formula; symmetry; theory; result; lab value
Li₈PNH₂; I4̄; DFT (PBEsol); mean electron mass 0.40 electron masses; -
Si; Ia-3; GFN1-xTB (tight binding); volume 20.2 Å³ per atom; volume = 18.26 Å³/atom (diffraction)